Calculations on a random alloy of AgxCu1−xAlO2 (x = 0.367) in R-3m with HSE06 yield a calculated band gap with spin-orbit coupling of 3.11 eV.
Calculations on a random alloy of Zn0.75Mg0.25O in P63mc with HSE06 yield a calculated band gap with spin-orbit coupling of 3.08 eV and a calculated gap bowing of 0.46 eV. Measurements on Zn0.75Mg0.25O (alloy, P63mc) find a band gap of 3.83 eV (film, optical absorption).
With HSE06, we obtain for a random alloy of CdxZn1−xS (x = 0.75) in P63mc a calculated band gap with spin-orbit coupling of 2.42 eV and a calculated gap bowing of 0.61 eV.
With r2SCAN+rVV10, we obtain for PtV2S6 in C2/m a calculated band gap with spin-orbit coupling of 0.00 eV.